First-principles data

AuNSr₆ (C2/m) / DFT (r2SCAN) / cell volume per atom 39.8 Å3/atom
AlAs₃B₃Sb (Cm) / DFT (r2SCAN) / cell volume per atom 17.2 Å3/atom
Cu₂MgSe₃SnTe (Cm) / DFT-PBEsol / cell volume per atom 24.9 Å3/atom
As₃Ga₂In₂Sb (R3m) / DFT-PBEsol / cell volume per atom 26.9 Å3/atom
ordered GaTe₀.₁₂₅Se₀.₈₇₅ (P3m1), +1.5% axial strain in the [112̄0] direction / PET-MAD-S 1.6+D3(BJ) (machine-learned potential) / cell volume per atom 25.3 Å3/atom
AlF₆Li₂Na (R3̄) / r2SCAN0 / cell volume per atom 10.2 Å3/atom
AlAuTa₂ (I4/mmm) / EAM (force field) (remark: doubtful: it relaxed to a cell whose proportions differ from the given one's by over 8%) / cell volume per atom 17.7 Å3/atom
COSn₄ (P2/m) / DFT-PBEsol / cell volume per atom 19.2 Å3/atom
Ga₂SeTe₂ (Imm2), +2% biaxial strain parallel to (001) / DFT-PBEsol / cell volume per atom 29.5 Å3/atom
AgI₃ (R3̄m) / DFT-PBEsol / cell volume per atom 37.6 Å3/atom
AuHfMgZn (F4̄3m) / MS2 / cell volume per atom 17.5 Å3/atom
CrB-type calcium monosilicide / DFT (LDA) / cell volume per atom 22.4 Å3/atom [experimental value: volume 24.22 Å³/atom (diffraction)]